Simulation summary

## rhombohedral GaIn₃S₂Se₂ in R3m, +2% equibiaxial strain in (0001)
MACE-MPA-0+D3(BJ) (machine-learned potential) results
atomic volume: 27.9 Å³/atom

## α-quartz BeF₂
DFT (PBEsol) results
remark: doubtful
m_h* (harmonic average over directions): 7.146 m_0

## TiCrC2 in Fd-3m
DFT (PBE) results
remark: doubtful
energy relative to the R3̄m ordering: 5.182 meV per atom

## MgSnO2 in P4mm
HSE06@PBE results
calculated bandgap energy: 2.27 eV

## tetragonal BaO₂Sn in P4mm
DFT (PBE) results
atomic volume: 19.4 Å³/atom

## rhombohedral P₂PbSn in R3m, (0001) biaxial strain, ε_∥ = +4.5%, ε_⊥ = 0
PET-MAD-S 1.6+D3(BJ) (machine-learned potential) results
remark: without LO-TO splitting
highest-frequency Γ mode without LO–TO splitting: 360 cm⁻¹

## cubic CoFeGaMn in F4̄3m
r2SCAN meta-GGA results
magnetic moment: 1.47 μ_B/atom
expt.: saturation moment per atom = 0.8025 μB (5 K, SQUID magnetometry)

## ZrSSe, sheet, +2% biaxial strain in its plane
optB86b-vdW results
energy relative to the unstrained structure: 8.073 meV per atom
average in-plane stress σ_2D (+ tensile, − compressive): 1.614 N/m

## orthorhombic MnPZr in Pnma
DFT (PBE) results
unit-cell edge length a: 6.438 Å
b-axis lattice constant: 3.633 Å
c lattice constant: 7.512 Å
expt.: a = 6.417, b = 3.652, c = 7.506 Å (orthorhombic TiNiSi-type, single crystal, 293 K, Pnma setting, single-crystal X-ray diffraction, on the paper's own axes)

## monoclinic CaCdMg₂O₄ in Cm
SevenNet-0 (machine-learned potential) results
E_f: -2.24 eV atom⁻¹

## SrBiTe2F, sheet
DFT (PBEsol) results
valence band maximum below the vacuum level: 5.28 eV

## orthorhombic Ag₂GeO₃ in Cmc2₁
DFT (PBEsol) results
remark: doubtful
D(E) averaged from about 0.4 eV below to about 0.4 eV above E_F: 0.069 states/eV per atom

## NbMo2 in I4/mmm
optB88-vdW results
second-order elastic constant C13: 149.2 GPa
second-order elastic constant C33: 396.0 GPa
second-order elastic constant C44: 79.16 GPa
Poisson's ratio (Voigt–Reuss–Hill average): 0.320
isotropic aggregate V_P: 6.158 km s⁻¹
transverse sound velocity v_t of the polycrystalline aggregate: 3.167 km s⁻¹

## monoclinic GeO₈Si₂Zr in C2/m, under 6 GPa
MS2 results
atomic volume: 9.2 Å³/atom

## NbSe2, sheet, +1% uniaxial strain along a shortest lattice vector
SCAN results
work function Φ: 5.67 eV

## Al2PAs in P3m1
DFT (PBEsol) results
m_e*: 0.36 m_0

## hexagonal NbTe₄W in P6̄m2
r2SCAN meta-GGA results
D(E) averaged from about 0.2 eV below to about 0.2 eV above E_F: 0.511 states/eV per atom

## orthorhombic Ga₂SeTe₃Tl₂ in Fmm2
MACE-MPA-0 (machine-learned potential) results
remark: without LO-TO splitting
highest-frequency Γ mode without LO–TO splitting: 222 cm⁻¹

## rhombohedral BiH₂S₆Ta in R3
SevenNet-l3i5 (machine-learned potential) results
remark: doubtful: it includes the strain energy of another functional's geometry
E_f: -0.04 eV atom⁻¹

## orthorhombic MoNbO₈V₂ in Pmmm
DFT (PBEsol) results
D(E) averaged from about 0.4 eV below to about 0.4 eV above E_F: 0.536 states/eV per atom
near-E_F spin polarization: 56.04 %
largest atomic spin magnetic moment: 1.544 Bohr magnetons

## HgSiN2 in P-6m2
PBE+D3(BJ) results
density of states at the Fermi energy: 0.463 states/eV per atom
Fermi-surface average of v_F: 4.017 10⁵ m/s

## tetragonal Ag₃BrCl₂IRb in P4/mmm
DFT (PBEsol) results
ρ: 5.301 g/cm3
mean nearest-neighbour distance: 2.886 Å
unit-cell edge length a: 5.772 Å
c lattice constant: 6.458 Å
⟨d_NN⟩ (Ag site, 6-fold coordination): 3.000 Å

## hexagonal AgCu₂Sn in P6̄m2
DFT (PBEsol) results
D(E) averaged from about 0.2 eV below to about 0.2 eV above E_F: 0.409 states/eV per atom
Fermi-surface average of v_F: 9.533 10⁵ m/s

## rhombohedral ordered Ge₀.₇₅Si₀.₂₅O₂ in R3̄, -1.6% [11̄00] uniaxial strain
rigid-ion Morse (force field) results
energy relative to the unstrained structure: 2.229 meV per atom
σ_uniaxial (tensile > 0): -5.240 GPa